Simulation summary

According to MACE-MPA-0+D3(BJ) (machine-learned potential), hexagonal Lu<sub>2</sub>InGaSe<sub>6</sub> [P-6m2, no. 187] has a ΔH<sub>f</sub> of -1.07 eV/atom.

According to Tersoff (force field), 2H-SiC (biaxially strained by -1% in the (0001) plane) has a strain-induced change in total energy of 3.908 meV atom⁻¹ and an average in-plane stress (σ<sub>xx</sub> + σ<sub>yy</sub>)/2 (tensile > 0) of -6.158 GPa.

According to MS2, trigonal Mn<sub>2</sub>Sb<sub>2</sub>O<sub>5</sub> [P-3m1, no. 164] (under 4.5 GPa pressure) has a net spin moment of 1.11 μ_B/atom.

Experimentally, Cd (P63/mmc) has a volume of 21.59 Å³/atom (diffraction). According to PET-MAD-S 1.6 (machine-learned potential), hcp Cd [P6<sub>3</sub>/mmc, no. 194] has a V/N of 22.3 Å3/atom.

According to PET-MAD-S 1.6 (machine-learned potential), HgAlGaSe4 [I-4] has a softest optical mode frequency at q = 0 (negative if unstable) of 47.48 cm-1.

According to PBE, orthorhombic Sn<sub>2</sub>ScTaO<sub>6</sub> [Amm2, no. 38] has a reciprocal of the direction-averaged inverse hole effective mass of 0.601 m₀.

According to HSE06, a two-dimensional crystal of ZrNBr (-1% equibiaxial in-plane strain) has a calculated lowest direct bandgap of 3.235 eV.

At the PBEsol level, trigonal SnSi<sub>5</sub>C<sub>6</sub> [P3m1, no. 156] (-1% [1-100] uniaxial strain) shows a unit-cell parameter a of 3.138 Å, a unit-cell parameter c of 15.59 Å, a crystal density of 4.111 g/cm^3, a mean nearest-neighbour (NN) spacing of 1.895 Å, a minimum distance from Sn to its nearest neighbors of 2.044 Å and a distance from Sn to its farthest first-shell neighbor of 2.190 Å.